Task: estimate the r2SCAN result for Mg₄SnW₂O₁₂ (R3̄).
Answer: cell volume per atom 11 A^3/atom

Task: estimate the r2SCAN result for Sr₃LaTi₄N₈ (Pmm2).
Answer: cell volume per atom 14 A^3/atom

Q: What does r2SCAN+U give for Fe₃Ge₂O₈ (P2₁/c)?
A: The cell volume per atom is 11 A^3/atom.
As measured, Fe3Ge2O8 (P21/c) has a volume of 11.06 Å³/atom (diffraction).

Q: What does HSEsol give for BaYTiN3 (C2/c)?
A: The cell volume per atom is 15 A^3/atom.

Task: estimate the r2SCAN+rVV10 result for In₃Br₄ (Pm3̄m).
Answer: cell volume per atom 33 A^3/atom

Q: What does r2SCAN give for Cs2GeCl3F (Pnma)?
A: The cell volume per atom is 33 A^3/atom.

Q: What does r2SCAN+U give for Y₂AlMoO₆ (P2₁/c)?
A: The cell volume per atom is 11 A^3/atom.

Task: estimate the r2SCAN+rVV10 result for MgGa(BO₃)(CO₃) (P2/c).
Answer: cell volume per atom 9 A^3/atom